DFT results

crystal	symmetry	system	theory	remark	result	experimental value
AlIn2N3	Cc, #9	-	GGA-PBEsol	-	volume per atom 13.6 Å3/atom	-
CoSnO3	R-3, #148	-	GGA-PBE	not the ground state	maximum spin magnetic moment on a single atom 2.538 μ_B	-
Hf2MoN3	P-3m1, #164	using the Hf2ZrN3 cell parameters	revPBE	-	density of states N(E) averaged over approximately EF ± 0.2 eV 0.479 states/eV per atom	-
GeNbCSn	Pmm2, #25	-	GGA-PBE	-	ΔEf 0.51 eV per atom	-
CaV4Ag3O12	Im-3	-	r²SCAN	-	net spin moment 0.05 μ_B/atom	-
BiSb3Se2Te4	Imm2, #44	-	r²SCAN	-	distance from selenium to the furthest atom in its first coordination sphere 3.197 Å	-
YAl3In2N6	P3m1	on the lattice of YAl3Ga2N6	HSE	-	calculated bandgap 2.06 eV	-
MgZnHgTe3	C222_1, #20	-	GGA-PBEsol	-	mh* (harmonic average over directions) 0.213 m_e; ΔE vs. Imm2 order -0.163 meV/atom	-
ordered Sn0.5GeSi1.5N4	Pm, #6	+1% uniaxial deformation along [001]	GGA-PBE	-	ε(0) 10.2	-
wurtzite Si0.5Ge0.5	-	-	PW91	-	ΔEf 0.04 eV per atom	-
WNb2C3	P-3m1, #164	+1% (0001) biaxial strain	GGA-PBE	-	density of states N(E) averaged over approximately EF ± 0.2 eV 0.412 states/eV per atom; E(ε) − E(0) 3.742 meV/atom; average of the two in-plane principal stresses (tension taken as positive) 5.681 GPa	-
ordered CdS0.25Se0.75	P4/mmm, #123	-	GGA-PBEsol	doubtful	density of states N(E) averaged over approximately EF ± 0.2 eV 0.161 states/eV per atom	-
MnFeCo2Ni4	C2/m, #12	-	GGA-PBEsol	-	volume per atom 10.6 Å3/atom	-
Si8GeCSn6	Cm, #8	+2.4% uniaxial deformation along [001]	GGA-PBE	-	calculated bandgap 0.00 eV	-
Ba3La2S6	I4/mmm, #139	-	r²SCAN	doubtful	conduction-band effective mass 0.44 m_e	-
InBi2FeO6	R3	-	GGA-PBEsol	-	ΔEf -1.35 eV per atom	-
K2ZrWO6	P4/mmm, #123	-0.8% (100) biaxial strain	GGA-PBEsol	-	density of states N(E) averaged over approximately EF ± 0.2 eV 0.098 states/eV per atom; E(ε) − E(0) 2.465 meV/atom; average of the two in-plane principal stresses (tension taken as positive) -3.359 GPa	-
ZrTiO4	Cmmm	-0.8% biaxial strain in the (100) plane	PET-MAD-S 1.6 (machine-learned potential)	-	E(ε) − E(0) 2.511 meV/atom; average of the two in-plane principal stresses (tension taken as positive) -4.366 GPa	-
TaNbV2N4	Pm	-0.75% uniaxial strain along [100]	GGA-PBE	-	distance from vanadium to the furthest atom in its first coordination sphere 2.237 Å; mean strain normal to the load axis 0.171 %	-
ZnSiN2	R-3m, #166	-3% (0001) biaxial strain	GGA-PBE	-	unit-cell edge length a 2.758 Å; unit cell dimension c 15.26 Å; ρ_calc 6.018 g/cm^3; mean NN distance 1.969 Å; shortest Si–X distance (X in the first shell) 1.891 Å; distance from silicon to the furthest atom in its first coordination sphere 1.891 Å	-
α-PbO2-type TiO2	-	-	GGA-PBE	-	lowest q = 0 optical phonon frequency ν_opt (minus sign if imaginary) 132.2 cm^-1; mean electronic dielectric constant ε∞ 7.439; zero-frequency electronic refractive index (directional average) 2.727	TiO2 (phase not stated): refractive index 2.7 (in the visible); TiO2 (rutile, P42/mnm): electronic permittivity 7.37 (weighted mean over directions)
HfCl3	P6_3/mcm, #193	under 1 GPa	revTPSS	doubtful	density of states N(E) averaged over approximately EF ± 0.2 eV 0.353 states/eV per atom	-
ZrGe3O8	C222, #21	-1% (100) biaxial strain	rigid-ion Morse (force field)	-	volume per atom 11.1 Å3/atom	-
CoAl	Pmm2	-	GGA-PBE	-	unit-cell edge length a 3.070 Å; lattice parameter b 4.040 Å; unit cell dimension c 7.899 Å; ρ_calc 5.827 g/cm^3; mean NN distance 2.430 Å; shortest Al–X distance (X in the first shell) 2.388 Å	CoAl (Pm-3m): density 6.04 g/cm³
VNbC2	P-6m2	-	GGA-PBE	-	in-plane ρ0 × λ (⊥ c) 10.87 10⁻¹⁶ Ω m²; bulk resistivity × MFP, c direction 5.791 10⁻¹⁶ Ω m²	-
SrPbSn2O6	Pmn21	-	GGA-PBE	-	ΔEf -1.78 eV per atom	-
Sn2BiNbO6	P4/mmm	-	SCAN	doubtful: it includes the strain energy of another functional's geometry	ΔEf -1.36 eV per atom	-
Na2SeO4	Fddd, #70	-	GGA-PBE	-	unit-cell edge length a 6.194 Å; lattice parameter b 10.35 Å; unit cell dimension c 12.77 Å; ρ_calc 3.065 g/cm^3; mean NN distance 1.873 Å; shortest O–X distance (X in the first shell) 1.676 Å	a = 6.099, b = 10.163, c = 12.59 Å (diffraction, on the paper's own axes), density 3.21 g/cm³ (290 K)
Ga3AlB2N6	Cm	at 4 GPa	GGA-PBEsol	-	unit-cell edge length a 11.02 Å; lattice parameter b 2.958 Å; unit cell dimension c 6.981 Å; ρ_calc 5.170 g/cm^3; mean NN distance 1.695 Å; shortest N–X distance (X in the first shell) 1.539 Å	-
NaSnIBr2	P4/mmm, #123	-	PET-MAD-S 1.6 (machine-learned potential)	-	lowest q = 0 optical phonon frequency ν_opt (minus sign if imaginary) -90.57 cm^-1	-
Sb	Pm-3m, #221	under 1.5 GPa	GGA-PBE	-	DOS(EF) 0.477 states/eV per atom; ⟨vF⟩ 16.11 10⁵ m/s	-
YGaAl2O6	R32, #155	+3% (0001) biaxial strain, out-of-plane dimension fixed	GGA-PBE	-	E(ε) − E(0) 24.92 meV/atom; average of the two in-plane principal stresses (tension taken as positive) 12.08 GPa	-